Calculated properties

Ga1 In1 N2 (R3m) (uniaxial strain ε = -1% along [0001]) was studied in HSE06@PBE, where its computed direct gap E_g,dir equals 1.233 eV. In the lab, In0.5Ga0.5N (alloy, wurtzite, P63mc) shows a band gap of 1.75 eV (film, 295 K, optical absorption).
Within LDA, O5 Ta2 (Cmmm) (-1.5% (010) biaxial strain, out-of-plane dimension fixed) is found to have a computed direct gap E_g,dir of 2.720 eV. Measurements on unstrained O5 Ta2 (Amm2) find a band gap of 4.0 eV (powder, diffuse reflectance).
Within LDA, a sheet of HfSeTe (+2.4% biaxial strain in its plane) (remark: doubtful: the gap is so narrow that the bands may be crossed or inverted) is found to have a computed direct gap E_g,dir of 0.749 eV.
S1 Sb2 Se1 Te1 (R3m) (under biaxial strain of +1.5% in the (0001) plane) was studied in GLLB-SC, where its computed direct gap E_g,dir equals 0.786 eV.
Within HSE06@PBE, Ag1 Bi2 O4 Rb1 (C2) (using the RbKBi2O4 cell parameters) is found to have a computed direct gap E_g,dir of 2.481 eV.
Mg3 N2 O8 (P2_1/c) was studied in PBE0, where its computed direct gap E_g,dir equals 7.899 eV.
Within HSE06@PBE, Ba1 O3 Zr1 (I4/mcm) (uniaxial strain ε = -1.5% along [001]) is found to have a computed direct gap E_g,dir of 5.042 eV. Experimentally, unstrained Ba1 O3 Zr1 (cubic perovskite, Pm-3m) has a smallest direct gap of 5.3 eV (Gamma-Gamma).
Within PBE, Be2 S1 Te3 Zn2 (Cm) is found to have a computed direct gap E_g,dir of 1.343 eV.
Al2 B3 Ga1 N6 (Cm) was studied in PBE0@PBE, where its computed direct gap E_g,dir equals 4.191 eV.
Within LDA, In2Ga3AlN6 (P3m1) is found to have a computed direct gap E_g,dir of 0.870 eV.
Within r2SCAN, TiO2 (P42/nmc) is found to have a computed direct gap E_g,dir of 2.966 eV. Experiment gives TiO2 (anatase, I41/amd) a smallest direct gap of 3.5 eV.
Within HSE06@PBE, SiC (R-3m) is found to have a computed direct gap E_g,dir of 2.694 eV. Measurements on SiC (3C, F-43m) find a smallest direct gap of 6.0 eV (298 K).